Simulation summary

TaVS4 in P2/c by v2-sregTM => density of states within about 0.4 eV of the Fermi level 0.648 states/eV per atom
Sn3Si2GeN8 in Cm, under 5 GPa pressure by PBEsol (remark: doubtful) => static permittivity 19
WAs2 in C2/m by OFR2 => volume 17 Å³/atom
Bi2O2Se in I4/mmm, -0.75% [100] uniaxial strain by PBEsol => hole mass (harmonic mean over directions) 0.463 m_e, energy relative to the unstrained cell 0.375 meV/atom, uniaxial stress, positive in tension -0.917 GPa; vs experiment: unstrained Bi2O2Se (I4/mmm): hole mass 2.41 m_e (single crystal, longitudinal, ARPES)
Al2Mg6Sr in P4/mmm, (001) plane strained biaxially by +0.75% by vdW-DF-cx => theoretical band gap 0.0 eV
Al6RuCu5 in Cmmm by LDA => energy of formation -0.3 eV/atom
SnPbGe3Si in Cc by r2SCAN-L => density of states within about 0.4 eV of the Fermi level 0.068 states/eV per atom
TlY2CsTe4 in P-6m2 by WC => energy of formation -1.3 eV/atom
Si5Ge4Sn in Imm2, -1.2% [001] uniaxial strain by PBEsol => energy relative to the unstrained cell 0.983 meV/atom, uniaxial stress, positive in tension -1.107 GPa
SiTe2 in P21/c by HSE06+D3(BJ) => theoretical smallest direct gap 1.904 eV
ZnMg5Se3Te3 in P3m1, (11-20) plane strained biaxially by +1.5% by PET-MAD-S 1.6 (machine-learned potential) => volume 30 Å³/atom
C10H4N2S2 in P-1 by r2SCAN+D3(BJ) => lattice constant a 3.768 Å, lattice constant b 7.408 Å, lattice constant c 8.062 Å, density 1.619 g/cm³, mean distance to the nearest neighbour 1.238 Å, shortest distance from H to its first shell of neighbours 1.080 Å
Sc2Ca3O6 in I4/mmm by HSE06+BSE => binding energy of the lowest direct exciton 0.730 eV, refractive index at 589 nm with excitons 1.985
C14H12N2O4 in P-1, (001) plane strained biaxially by +1.6% by PET-OMAD-S+D3(BJ) (machine-learned potential) => volume 9 Å³/atom; vs experiment: unstrained C14H12N2O4 (P-1): volume 9.71 Å³/atom (173 K, diffraction)
InNa3Cl6 in R3 by PET-OMat-S (machine-learned potential) => elastic constant C44 8.65 GPa, Poisson's ratio (Hill average) 0.324, longitudinal speed of sound in a polycrystal 3.568 km/s, transverse speed of sound in a polycrystal 1.821 km/s, elastic Debye temperature 204.6 K
RuLa5Se4 in I4/m by PET-OMat-S (machine-learned potential) => volume 29 Å³/atom
Al4BP5 in I-4m2 by SCAN+rVV10 => hole mass (harmonic mean over directions) 0.373 m_e
Al3Ga5N8 in Amm2 by HSE06 => theoretical smallest direct gap 3.802 eV
Nb4Zr3N7 in R-3m, under 6 GPa pressure by r2SCAN => density of states within about 0.4 eV of the Fermi level 0.395 states/eV per atom
Pt4Co2Ru2Fe in Cm by PBEsol => volume 13 Å³/atom
Ir4Fe5 in I4/mmm by PET-OMat-S (machine-learned potential) (remark: not the ground state; without LO-TO splitting) => top optical phonon 249 cm-1
PbAu3La4 in Pmm2 by r2SCAN => elastic Debye temperature 138.7 K
CuCo3Ti2 in R-3m by r2SCAN (remark: doubtful) => net moment 0.4 μB/atom
CdAgY2 in P4/mmm, (001) plane strained biaxially by +1.2% by PBEsol (remark: doubtful) => energy relative to the unstrained cell 1.433 meV/atom
Co3Ir4 in I4/mmm by SOGGA (remark: doubtful: it includes the strain energy of another functional's geometry) => energy of formation 0.1 eV/atom
Cr2C in Pnnm by r2SCAN => volume 10 Å³/atom
AgBC4PN3 in R3m, +2.4% uniaxial strain along [11-20], other dimensions held by HSE06 => theoretical smallest direct gap 5.239 eV, energy relative to the unstrained cell 1.005 meV/atom, uniaxial stress, positive in tension 0.849 GPa
Cd7BeS6Se2 in P3m1, +1% biaxial strain in the (11-20) plane by HSE06 => theoretical smallest direct gap 1.583 eV, energy relative to the unstrained cell 1.129 meV/atom, mean in-plane stress, positive in tension 0.856 GPa
TaYS4 in P2/m by rVV10 => bulk modulus 38 GPa
PtSn2S6 in C2/m, (001) plane strained biaxially by -1% by HSE06+D3 => lattice constant a 13.22 Å, lattice constant b 3.572 Å, lattice constant c 8.560 Å, density 5.317 g/cm³, mean distance to the nearest neighbour 2.447 Å, shortest distance from Sn to its first shell of neighbours 2.532 Å
MoPt4Se10 in C2/m by r2SCAN+rVV10 => density 8.552 g/cm³, mean distance to the nearest neighbour 2.522 Å, lattice constant a 12.61 Å, lattice constant b 3.705 Å, lattice constant c 14.01 Å, β of the conventional cell 98.51 °
Lu3PdNi2 in P4/mmm by r2SCAN => bulk modulus 106 GPa